PBEsol predicts that VNiCu in Imm2 (-3% uniaxial strain along [001]) has a mean Fermi velocity of 3.665 10⁵ m/s, an energy relative to the unstrained cell of 9.787 meV/atom and a uniaxial stress, positive in tension of -9.504 GPa. In experiments on Ir (Fm-3m), the volume is 14.15 Å³/atom (diffraction). r2SCAN+rVV10 gives iridium in P63/mmc, hexagonal a volume of 14.3 Å³/atom. rigid-ion Morse (force field) predicts that SnSiO4 in P21, monoclinic (pressurized to 5 GPa) (remark: doubtful: it relaxed to a cell whose proportions differ from the given one's by over 8%) has a volume of 11.2 Å³/atom. PBE+D3(BJ) gives MoW2NbSe8 in Pmm2, orthorhombic (uniaxial strain ε = -3% along [001]) a volume of 19.7 Å³/atom. HSE06@PBE gives a sheet of CdMgCl4 (uniaxially strained in-plane by +1%, normal to a shortest lattice vector) an ionization energy of 8.93 eV. WC predicts that antiperovskite SnCo3C in Pm-3m, cubic (FM) has a density of states within about 0.2 eV of the Fermi level of 0.834 states/eV per atom, a spin polarisation near the Fermi level of -6.28 % and a largest spin moment on one atom of 0.500 μB. PBEsol predicts that Ca4Bi2O in I4/mmm (remark: doubtful) has a static dielectric constant of 35.6. PET-OMat-S (machine-learned potential) predicts that TiWCo4 in Pmma has a formation energy of -0.14 eV/atom. PET-MAD-S 1.6 (machine-learned potential) gives Pb4Sn2C3Ge3 in P3m1, trigonal (remark: doubtful: it relaxed to a cell whose proportions differ from the given one's by over 8%) a formation energy of 0.85 eV/atom. PBEsol predicts that LiSbTe2 in R-3m, rhombohedral has a lowest optical phonon at the zone centre (negative if imaginary) of 66.83 cm⁻¹. PET-OMat-S (machine-learned potential) predicts that FeMnSb in P4/nmm, tetragonal has an elastic constant C44 of 23.37 GPa and a highest zone-centre vibration of the computed cell of 252.0 cm⁻¹. In the lab, unstrained CdS (P63mc) shows a band gap of 2.42 eV (bulk). HSE06@PBE gives hexagonal cadmium sulfide (biaxially strained by +2% in the (10-10) plane) a calculated band gap of 1.96 eV. SevenNet-l3i5 (machine-learned potential) gives cubic perovskite PbKCl3 (remark: without LO-TO splitting) a highest zone-center phonon frequency of 127 cm-1. PBEsol predicts that gold(III) oxide in Fdd2, orthorhombic (+2.4% strain along the [001] axis, no transverse cell relaxation) has a mean distance to the nearest neighbour of 1.981 Å, a shortest distance from Au to its first shell of neighbours of 1.961 Å and a longest distance from Au to its first shell of neighbours of 2.072 Å. HSE06 gives Al2PAs in P-4m2, tetragonal (constrained to the Ga2PAs lattice) a calculated band gap of 2.12 eV. r²SCAN predicts that NbTa3N4 in C2, monoclinic (+1.12% shear deformation between [010] and [100]) has a mean distance to the nearest neighbour of 2.211 Å, a shortest distance from Nb to its first shell of neighbours of 2.215 Å and a longest distance from Nb to its first shell of neighbours of 2.281 Å. Experiment gives NbSi2 (P6222) a volume of 14.60 Å³/atom (diffraction). PBEsol predicts that C11b NbSi2 in I4/mmm has a volume of 14.5 Å³/atom. PBEsol gives a sheet of ZnSiSe3 a mean distance to the nearest neighbour of 2.452 Å, a height between the outermost atoms of 6.144 Å, a lattice constant a of 3.588 Å and a mean distance from the Se site to its first shell of neighbours of 2.595 Å. r2SCAN+D3(BJ) predicts that Al3PAs2 in P3m1, trigonal has a hole mass (harmonic mean over directions) of 0.294 m_e. PET-OMat-S (machine-learned potential) predicts that SnGaCo3S2 in R-3m, rhombohedral has an elastic constant C44 of 55.04 GPa. PET-MAD-S 1.6 (machine-learned potential) gives AlGaB2N4 in Pmm2, orthorhombic (remark: doubtful: it includes the strain energy of another functional's geometry) a formation energy of -0.29 eV/atom. GLLB-SC gives SbTeI in P21/c (remark: doubtful) a hole mass (harmonic mean over directions) of 0.592 m_e. MACE-MPA-0 (machine-learned potential) gives potassium plumbite in Immm, orthorhombic a formation energy of -1.14 eV/atom. LDA predicts that Au2ClI in P4mm, tetragonal has a calculated band gap of 0.00 eV.